compound & space group & method & result & experimental value \\
\hline
BIBO (BiB3O6) & C2, no. 5 & an optimally tuned hybrid (PBE-based) & tuned short-range Fock exchange fraction α 28.7 %; Wannier spread Ω of the orbital used for tuning 0.89 Å² & - \\
Mn4Ge & I4/m, no. 87 & DFT (r2SCAN) & ΔHf -0.13 eV per atom & - \\
MoSeI & F-43m, no. 216 & DFT (r2SCAN) & volume 24.9 A^3/atom & - \\
RaZnTe2 & I-4m2, no. 119 & DFT (r2SCAN) & ΔHf -1.18 eV per atom & - \\
BaMg(CO3)2 & R-3m & hybrid DFT (HSE06) & ΔHf -2.24 eV per atom & formation enthalpy = -2351 kJ/mol, or -2.437 eV/atom (powder, 298.15 K, temperature dependence of the solubility product) \\
ThSn2 & Cmcm, no. 63 & DFT (r2SCAN) & G 43 GPa; modulus of elasticity 108 GPa & - \\
MgTaRh2 & Fm-3m, no. 225 & DFT (PBE) & mass per unit volume 10.97 g/cm3; E_hull (compound itself excluded from the hull) -70 meV atom⁻¹; cohesive energy (E_coh) 5.83 eV per atom; total DOS at the Fermi energy 0.80 per eV per atom & - \\
TlTiB2O5F & Cc, no. 9 & DFT (r2SCAN) & ΔHf -2.65 eV per atom & - \\
Mg3Se5I4 & C2, no. 5 & HSE06+D3 & ΔHf -0.79 eV per atom & - \\
diantimony trisulfide (Sb2S3) & P2_1/m, no. 11 & r²SCAN+rVV10 & volume 25.9 A^3/atom & Sb2S3 (Pnma): volume = 24.41 Å³/atom (diffraction) \\
RbLiEu2F6 & P4/nmm, no. 129 & DFT (PBE) & magnetic moment 1.40 μB per atom & - \\
Ba2CuUO6 & I4/m, no. 87 & r²SCAN+U & magnetic moment 0.00 μB per atom & - \\
CaBi6Zr6F44 & F-43m & PBE0 & theoretical lowest direct bandgap 7.71 eV; theoretical Eg (with SOC) 6.65 eV; mass per unit volume 4.08 g/cm3; E_hull (compound itself excluded from the hull) 34 meV atom⁻¹ & - \\
KBa2SnS4Cl & I4/mcm, no. 140 & DFT (PBE) & ΔHf -1.55 eV per atom & - \\
trinickel tellurate (Ni3TeO6) & R3, no. 146 & r²SCANh & theoretical lowest direct bandgap 3.15 eV; mass per unit volume 6.46 g/cm3 & optical gap = 2.6 eV (roughly, the onset of strong interband transitions, at 4.2 and 300 K, from optical transmittance, on a single crystal) \\
hexagonal yttrium monoaluminate & - & DFT (PBE) & ΔHf -3.22 eV per atom & YAlO3 (perovskite, Pnma): formation enthalpy = -1813.4 kJ/mol (298 K) \\